Simulation summary

Formula & Space group & Case & observed & Method & Calculated energy band gap [eV] \\
\hline
CoNi3GeSi3 & Pm, #6 & - & - & DFT-LDA & 0.00 \\
In3Ga3Se4Te2 & Cm, #8 & ultrathin sheet, 1 ML & - & revTPSS & 1.60 \\
Si2CO2 & I-4m2, #119 & ultrathin sheet, 3-layer stack & - & HSE06@PBE & 3.95 \\
cubic AlSb & - & (110) slab, 17.6 Å thick film & bulk AlSb (F-43m): band gap = 1.6 eV & DFT-LDA & 0.70 \\
Fe5Ni2 & C2/m & (100) surface, 8.2 Å film & - & GGA-PBEsol & 0.00 \\
SnGeSc2Sb2S8 & C222, #21 & - & - & RPBE & 0.24 \\
ZrSiC2 & P6_3mc, #186 & (11-20) slab, 6.6 Å thick film & - & revPBE & 0.71 \\
intermetallic PdSn4 & Ccce, #68 & (001) slab, 9.6 Å thick film & - & vdW-DF-cx & 0.00 \\
intermetallic PtCu4 & R-3m, #166 & - & - & revPBE & 0.00 \\
AlInGa2S6 & R3 & - & - & GW (G0W0 from PBE) & 1.74 \\
intermetallic CaMg2Bi2 & - & (11-20) thin film, ca. 10 Å thick, outermost bismuth exchanged for arsenic & - & HSE & 1.13 \\
GeSb2Se2Te2 & R3m, #160 & - & - & r2SCANh & 0.60 \\
emplectite CuBiS2 & - & - & band gap = 1.65 eV (approximate value) & HSEsol & 1.23 \\
intermetallic PtPd2Hg & C2/m, #12 & (010) slab, 7.3 Å thick film & - & vdW-DF-C09 & 0.00 \\
FeB-type YPt & - & - & - & r²SCAN & 0.00 \\
intermetallic BaCu & P6_3/mmc, #194 & (10-10) slab, 7.7 Å thick film & - & PBE+D3(BJ) & 0.00 \\
rhombohedral BiAlO3 & - & (11-20) slab, 10.7 Å thick film & - & PBE+D4 & 2.16 \\
cesium potassium bromide CsKBr2 & R-3m, #166 & - & - & HSE06@PBE & 5.31 \\
α-quartz BeF2 & P3_121, #152 & - & - & HSE06@PBE & 10.86 \\
vacancy-ordered double perovskite Cs2TeI6 & - & - & band gap = 1.5 eV (powder, 300 K, UV-vis absorption) & SCAN & 1.55 \\
gallium aluminum nitride Ga3AlN4 & P3m1, #156 & - & Al0.25Ga0.75N (alloy): optical gap = 4.2 eV (film, nanostructure, 10 K, approximate absorption edge, waveguide layer in GaN quantum dot heterostructure, photoluminescence excitation) & HSE06@PBE & 3.39 \\
barium palladium oxide Ba2PdO3 & Immm, #71 & - & - & GGA-PBE & 0.00 \\
GeSi3 & Pmn21 & (100) surface, 3.9 Å film, hydrogen-capped & - & HSE06@PBE & 3.67 \\
tungsten oxide WO2 & P6_3/mmc, #194 & ultrathin sheet, 3-layer stack & - & PBE0@PBE & 2.53 \\
InSbSe3 & R3m, #160 & ultrathin sheet, 2-layer stack & bulk InSbSe3 (α, orthorhombic): band gap = 1.1 eV & LDA (VWN) & 0.39 \\
AlGa3SbAs3 & R3m, #160 & - & - & GGA-PBE & 0.15 \\
titanium oxide TiO2 & P3_121, #152 & (10-11) slab, 7.8 Å thick film & bulk TiO2 (phase not stated): band gap = 3.2 eV (bulk) & HSE & 4.89 \\
SnGeSb4Te8 & P2/m & sheet, 1 layer & - & HSE06@PBE & 0.87 \\
rubidium potassium chloride RbKCl2 & R-3m, #166 & (11-20) slab, 9.0 Å thick film & - & PBE+D3(BJ) & 4.35 \\
SnGeS2Se2 & Pm, #6 & ultrathin sheet, 2-layer stack & - & r2SCAN+rVV10 & 0.44 \\
stishovite (SiO2) & P42/mnm & (001) surface, 5.4 Å film & bulk SiO2 (P42/mnm): optical gap = 8.75 eV (single crystal, 290 K, optical absorption threshold) & GGA-PBE & 4.31 \\
calcium titanium oxide CaTiO3 & Imma, #74 & - & CaTiO3 (perovskite, Pnma): band gap = 3.5 eV (approximate) & GW (G0W0 from PBE) & 3.68 \\